## Sn4IrLi (space group Fmmm, no. 69), Cu dopant on a Li site, 1 in 4
LDA results
density of states N(E) averaged over approximately EF ± 0.4 eV: 0.256 states/eV per atom

## Al4AgAu3Sr2 (space group C222, no. 21), Ga dopant on an Al site (site 3 of 3), 1 in 12
r2SCAN+SOC results
density of states N(E) averaged over approximately EF ± 0.4 eV: 0.447 states/eV per atom

## Rh2TiSi (space group I4/mmm, no. 139)
BEEF-vdW results
density of states N(E) averaged over approximately EF ± 0.4 eV: 0.554 states/eV per atom

## V2Ti6CN3 (space group Cm, no. 8), Sn dopant on a Ti site (site 1 of 6), 1 in 18
HISS results
density of states N(E) averaged over approximately EF ± 0.4 eV: 0.385 states/eV per atom

## MoNbSe2Te2 (space group P-6m2, no. 187), Fe dopant on a Nb site, 1 in 4
PBEsol results
density of states N(E) averaged over approximately EF ± 0.4 eV: 0.418 states/eV per atom

## orthorhombic platinum silicide (space group Pnma, no. 62)
BEEF-vdW results
density of states N(E) averaged over approximately EF ± 0.4 eV: 0.255 states/eV per atom

## D019 SnFe3 (space group P63/mmc, no. 194)
PBEsol results
density of states N(E) averaged over approximately EF ± 0.4 eV: 0.763 states/eV per atom
spin polarisation in the vicinity of the Fermi level: -24.53 %
largest atomic spin magnetic moment: 2.239 Bohr magnetons
expt.: ordered moment 2.27 μB (single crystal, for Fe, 2 K, SQUID saturation magnetisation per Fe)

## RuTaSr2O6 (space group Fm-3m, no. 225), Nb dopant on a Ta site, 1 in 4
r2SCAN results
density of states N(E) averaged over approximately EF ± 0.4 eV: 0.281 states/eV per atom
spin polarisation in the vicinity of the Fermi level: -81.45 %
total spin magnetic moment of the cell: 4 Bohr magnetons
largest atomic spin magnetic moment: 0.809 Bohr magnetons

## Ag8As (space group I4/mmm, no. 139)
MGGAC results
density of states N(E) averaged over approximately EF ± 0.4 eV: 0.286 states/eV per atom

## Ga3LaMg9 (space group P-1, no. 2), In dopant on a Mg site (12-fold site), 1 in 18
HSE06 results
density of states N(E) averaged over approximately EF ± 0.4 eV: 0.345 states/eV per atom

## Cu3Al4 (space group R-3m), Sn substituting for Al (next to 6 Al and 6 Cu), 2.78% Sn
PBEsol results
density of states N(E) averaged over approximately EF ± 0.4 eV: 0.329 states/eV per atom

## NbRuAl2 (space group P4/mmm), Cd substituting for Al, 25% Cd
r2SCAN results
density of states N(E) averaged over approximately EF ± 0.4 eV: 0.633 states/eV per atom

## pyrite-type iridium oxide, H dopant on an O site, 12.5% H
r2SCAN results
density of states N(E) averaged over approximately EF ± 0.4 eV: 0.471 states/eV per atom

## lacunar spinel AlV4S8 (space group F-43m, no. 216)
r2SCAN results
remark: doubtful: the cells may be in different spin or electronic states, so their differences needn't come from the stated change
density of states N(E) averaged over approximately EF ± 0.4 eV: 0.653 states/eV per atom

## ordered HfTa1.5Nb0.5WSi2 (space group Pm, no. 6)
PBEsol results
density of states N(E) averaged over approximately EF ± 0.4 eV: 0.622 states/eV per atom
GH: 111.7 GPa
modulus of elasticity (Hill average): 285.5 GPa
ω_max(Γ) of the simulation cell: 432.3 1/cm
mixing energy relative to HfTa2WSi2 and HfNb2WSi2 in the Fmm2 structure: -0.711 meV per atom
νH: 0.279

## GaPtHf (space group P-62c, no. 190), In dopant on a Ga site, 1 in 12
HSE06 results
density of states N(E) averaged over approximately EF ± 0.4 eV: 0.208 states/eV per atom

## InNi2CoSb (space group P-6m2, no. 187), Hg dopant on an In site, 1 in 6
HSE06 results
remark: doubtful: the cells may be in different spin or electronic states, so their differences needn't come from the stated change
density of states N(E) averaged over approximately EF ± 0.4 eV: 0.336 states/eV per atom

## ordered NbMoS1.5Se2.5 (space group P3m1, no. 156)
HSE06 results
density of states N(E) averaged over approximately EF ± 0.4 eV: 0.371 states/eV per atom

## TiCu2Al (space group Fm-3m), Fe substituting for Ti, 1 in 8
r2SCAN results
density of states N(E) averaged over approximately EF ± 0.4 eV: 0.398 states/eV per atom
spin polarisation in the vicinity of the Fermi level: 0.96 %
total spin magnetic moment of the cell: 4.623 Bohr magnetons
largest atomic spin magnetic moment: 3.136 Bohr magnetons

## Ni3In (space group P63/mmc), Sn substituting for Ni, 1 in 18
HISS results
density of states N(E) averaged over approximately EF ± 0.4 eV: 0.277 states/eV per atom
spin polarisation in the vicinity of the Fermi level: -11.06 %
largest atomic spin magnetic moment: 0.959 Bohr magnetons

## Sn2CoTa6 (space group P31m, no. 157)
HSEsol results
density of states N(E) averaged over approximately EF ± 0.4 eV: 0.425 states/eV per atom

## AgCu (space group Pmma, no. 51)
HSE06 results
density of states N(E) averaged over approximately EF ± 0.4 eV: 0.239 states/eV per atom

## In4HgSeTe2 (space group P2/m), Ga substituting for Hg, 1 in 4
r2SCAN results
density of states N(E) averaged over approximately EF ± 0.4 eV: 0.336 states/eV per atom

## Al5RhY (space group P4/mmm, no. 123), neutral antisite Y on the Al sublattice (11-fold site), 56-atom cell
HSE06 results
remark: doubtful
density of states N(E) averaged over approximately EF ± 0.4 eV: 0.220 states/eV per atom

## Pd12In3Sn (space group P4/mmm), neutral Pd vacancy (site 5 of 5), 32-atom cell
GAM results
density of states N(E) averaged over approximately EF ± 0.4 eV: 0.633 states/eV per atom

## Ni13Ti3 (space group P-6m2, no. 187), vanadium dopant on a Ti site (site 1 of 2), 16.7% V
LDA results
density of states N(E) averaged over approximately EF ± 0.4 eV: 1.139 states/eV per atom
spin polarisation in the vicinity of the Fermi level: -4.94 %
total spin magnetic moment of the cell: 1.135 Bohr magnetons
largest atomic spin magnetic moment: 0.149 Bohr magnetons

## Ir5Nb (space group P2/m, no. 10)
HSE06 results
density of states N(E) averaged over approximately EF ± 0.4 eV: 0.462 states/eV per atom

## AlVAc2O6 (space group Fm-3m, no. 225)
r2SCAN results
remark: doubtful: the run may have ended in a false, metastable or unconverged electronic or spin state
density of states N(E) averaged over approximately EF ± 0.4 eV: 0.347 states/eV per atom
spin polarisation in the vicinity of the Fermi level: 100 %

## Mn3Si (space group Fm-3m), Cr substituting for Si, 1 in 8
r2SCAN results
remark: doubtful
density of states N(E) averaged over approximately EF ± 0.4 eV: 0.837 states/eV per atom

## CrMn2Al (space group P4/mmm), Ga substituting for Al, 12.5% Ga
r2SCAN results
remark: doubtful
density of states N(E) averaged over approximately EF ± 0.4 eV: 0.647 states/eV per atom
spin polarisation in the vicinity of the Fermi level: -33.09 %
total spin magnetic moment of the cell: 33.08 Bohr magnetons
largest atomic spin magnetic moment: 3.742 Bohr magnetons

## PtTi15C10 (space group R3m, no. 160)
r2SCAN results
density of states N(E) averaged over approximately EF ± 0.4 eV: 0.521 states/eV per atom

## CoFeRh8 (space group Cmmm, no. 65)
r2SCAN results
density of states N(E) averaged over approximately EF ± 0.4 eV: 1.146 states/eV per atom
spin polarisation in the vicinity of the Fermi level: -2.69 %
largest atomic spin magnetic moment: 3.152 Bohr magnetons